According to optPBE-vdW, CoCuSb [F4̄3m, #216] (remark: without LO-TO splitting) has a top zone-centre optical mode of 212 cm⁻¹. According to rVV10, ZrW₂Se₈ [P3̄m1, #164] (remark: without LO-TO splitting) has a top zone-centre optical mode of 320 cm⁻¹. At the PET-OMAD-S (machine-learned potential) level, Hg3Zn2STe4 [R3m] (remark: without LO-TO splitting) shows a top zone-centre optical mode of 260 cm⁻¹. According to PET-OMat-S (machine-learned potential), Fe₂Co₂Pd₅Au₃ [Cm, #8] (remark: without LO-TO splitting) has a top zone-centre optical mode of 223 cm⁻¹. According to MACE-MPA-0 (machine-learned potential), Hf₃Sn₅C₄S₂O₂ [Pm, #6] (remark: doubtful: it relaxed to a cell whose proportions differ from the given one's by over 8%; without LO-TO splitting) has a top zone-centre optical mode of 646 cm⁻¹. At the MACE-MPA-0 (machine-learned potential) level, Ru₂Co₄Cu [R3m, #160] (remark: without LO-TO splitting) shows a top zone-centre optical mode of 234 cm⁻¹. At the PET-OMat-S (machine-learned potential) level, Sc₄Bi₂PSe [P4/mmm, #123] (remark: without LO-TO splitting) shows a top zone-centre optical mode of 255 cm⁻¹. At the MACE-MPA-0 (machine-learned potential) level, Pb3SnCd2Se6 [P-3m1] (remark: without LO-TO splitting) shows a top zone-centre optical mode of 164 cm⁻¹. At the SevenNet-l3i5 (machine-learned potential) level, Pt₄NiCu₅ [C2/m, #12] (remark: without LO-TO splitting) shows a top zone-centre optical mode of 219 cm⁻¹. At the rVV10 level, C28H16S2 [P21/c] (remark: without LO-TO splitting) shows a top zone-centre optical mode of 3177 cm⁻¹. At the PET-MAD-S 1.6 (machine-learned potential) level, Sn6SSe2Te3 [C2/m] (remark: without LO-TO splitting) shows a top zone-centre optical mode of 147 cm⁻¹. At the MACE-MPA-0 (machine-learned potential) level, SrNi3O4 [Cmmm] (remark: without LO-TO splitting) shows a top zone-centre optical mode of 371 cm⁻¹. According to PBEsol, CuGaSiTe₄ [I4̄, #82] (remark: without LO-TO splitting) has a top zone-centre optical mode of 343 cm⁻¹. According to GFN1-xTB (tight binding), GeSi₇ [P4̄m2, #115] (remark: without LO-TO splitting) has a top zone-centre optical mode of 440 cm⁻¹. According to MACE-MPA-0 (machine-learned potential), Ti₂RhNi₈ [C2/m, #12] (remark: without LO-TO splitting) has a top zone-centre optical mode of 239 cm⁻¹. According to SevenNet-0 (machine-learned potential), NbWRu₂Ni₂ [Imm2, #44] (remark: without LO-TO splitting) has a top zone-centre optical mode of 348 cm⁻¹. At the PBEsol level, PtCo3Ni [R3m] (remark: without LO-TO splitting) shows a top zone-centre optical mode of 280 cm⁻¹. According to PBEsol, Cs₆TaNbS₈ [P4̄3m, #215] (remark: without LO-TO splitting) has a top zone-centre optical mode of 423 cm⁻¹. At the PBEsol level, VFeIr₂ [Pmmm, #47] (remark: without LO-TO splitting) shows a top zone-centre optical mode of 266 cm⁻¹. At the PET-OMAD-S (machine-learned potential) level, Ga₄Al₃N₂As₅ [Imm2, #44] (remark: without LO-TO splitting) shows a top zone-centre optical mode of 479 cm⁻¹. At the r2SCAN+D3(BJ) level, cinnabar-type HgSe [P3221] (at 1 GPa) (remark: without LO-TO splitting) shows a top zone-centre optical mode of 219 cm⁻¹. In experiments on HgSe (F-43m) at ambient pressure, the highest zone-centre phonon is 132 cm⁻¹ (far-infrared reflectivity). At the PET-OMAD-S (machine-learned potential) level, Zn₅HgTe₆ [P1, #1] (remark: without LO-TO splitting) shows a top zone-centre optical mode of 199 cm⁻¹. At the PBEsol level, Pd₆AuAl₂ [Fmmm, #69] (remark: without LO-TO splitting) shows a top zone-centre optical mode of 284 cm⁻¹. At the SevenNet-0 (machine-learned potential) level, Ga₃Al₂P₄As [R3m, #160] (remark: without LO-TO splitting) shows a top zone-centre optical mode of 396 cm⁻¹.